Simulation summary

According to DFT (PBE), GaAlSb2 [P-4m2] has a volume per atom of 30.1 Å3/atom. At the GFN1-xTB (tight binding) level, Si2GeC [P-4m2] shows a volume per atom of 16.3 Å3/atom. At the DFT (PBE) level, LaAgO2 [P63/mmc] shows a volume per atom of 19.7 Å3/atom. At the PET-MAD-S 1.6 (machine-learned potential) level, Cd2Zn3S4Se [R3m] shows a volume per atom of 22.4 Å3/atom. According to DFT (PBEsol), fluorite calcium difluoride has a volume per atom of 13.2 Å3/atom. As measured, it has a volume of 13.59 Å³/atom (diffraction). At the rev-vdW-DF2 level, ScHfCu2 [P4/mmm] shows a volume per atom of 16.9 Å3/atom. At the SevenNet-l3i5 (machine-learned potential) level, Ba2SrCdFe2O6 [C2/m] shows a volume per atom of 16.2 Å3/atom. At the MACE-MPA-0+D3(BJ) (machine-learned potential) level, 2H-aluminum monophosphide shows a volume per atom of 20.2 Å3/atom. At the DFT (PBEsol) level, hcp metallic silver [P63/mmc] shows a volume per atom of 16.7 Å3/atom. Measurements on it find a volume of 17.81 Å³/atom (diffraction). At the Stillinger-Weber (force field) level, Cd4SeS2Te [Pm] shows a volume per atom of 27.6 Å3/atom. According to DFT (PBE), GeSiO4 [P2/c] has a volume per atom of 8.7 Å3/atom. At the PET-MAD-S 1.6 (machine-learned potential) level, Sr2TiSnO6 [Fm-3m] shows a volume per atom of 12.7 Å3/atom.